Calculated properties

With PBEsol, we obtain for the (11-20) facet of Ti$_{4}$AlSiN$_{2}$ (P-6m2, No. 187) (4.4 Å slab) a work function of 3.5 eV.
With r2SCAN, we obtain for BaFeN$_{3}$ (C2/m, No. 12) a density of states within about 0.2 eV of the Fermi level of 0.356 states/eV per atom, a spin polarisation near the Fermi level of 11.58 % and a largest spin moment on one atom of 1.458 μB.
Calculations on Ga (Cmcm, No. 63) with PBEsol yield a density of states within about 0.4 eV of the Fermi level of 0.353 states/eV per atom.
Calculations on the (11-20) facet of NaLiCuF$_{6}$ (P312, No. 149) (5.0 Å slab) with PBEsol yield a surface energy of 0.4 J/m2.
With r2SCAN, we obtain for BaCuAuP4 (Fdd2) a volume of 22 Å³/atom.
Calculations on Pb$_{4}$STe$_{2}$Se (I4/mmm, No. 139) with r2SCANh yield a theoretical band gap of 0.9 eV.
Calculations on a (001) slab of Cu$_{3}$Sn (t ≈ 10 Å, outermost Sn atoms replaced with Ti) with r2SCAN yield a work function of 3.7 eV.
Calculations on selenium on the phosphorus site (Se$_{P}$) in YFe$_{4}$P$_{12}$ (Im-3, No. 204) (with 8.33% selenium) with r2SCAN+rVV10 (remark: doubtful: the average over energy may be far from the value at the Fermi level itself, and can even change the other way) yield a density of states within about 0.4 eV of the Fermi level of 0.082 states/eV per atom.
Calculations on Y4Ni2SiGe3 (Cm) with OFR2 (remark: doubtful: it includes the strain energy of another functional's geometry) yield an energy of mixing from Y2NiSi2 and Y2NiGe2 in the C2/m structure of 6.420 meV/atom.
With r2SCAN+rVV10, we obtain for a neutral Mn-on-Ca antisite in Ca2MnWN4 (Pmn21) (32-atom cell) a net spin moment of the cell of 5 μB and a largest spin moment on one atom of 4.146 μB.
In the lab, Ta3Sn (Pm-3n) shows a volume of 18.36 Å³/atom (diffraction). With PBEsol, we obtain for Ta3Sn (Pm-3n) a volume of 18 Å³/atom.
With HSEsol, we obtain for phosphorus on the tellurium site (P$_{Te}$) in Y$_{2}$TeS (R3m, No. 160) (substituted fraction x = 1/13) (remark: doubtful: the average over energy may be far from the value at the Fermi level itself, and can even change the other way) a density of states within about 0.4 eV of the Fermi level of 0.167 states/eV per atom.
With LDA, we obtain for a two-dimensional crystal of InSbS$_{3}$ (C2/m, No. 12) (N = 2 layers) an ionization potential of 5.9 eV.
Calculations on a neutral missing hafnium atom (V$_{Hf}$) in HfTi$_{6}$Sn$_{4}$ (R-3m, No. 166) (44-atom supercell) with PBEsol yield a density of states within about 0.4 eV of the Fermi level of 1.096 states/eV per atom.
With PBEsol, we obtain for Sc$_{2}$Ti$_{2}$Sn$_{2}$O (I4/mmm, No. 139) a bulk modulus of 108 GPa.
When MoRh2 (ε, hexagonal, P63/mmc) is measured, the band gap is 0 eV (a metal, no gap). Calculations on MoRh$_{2}$ (Pnma, No. 62) with r2SCAN yield a theoretical band gap of 0.0 eV.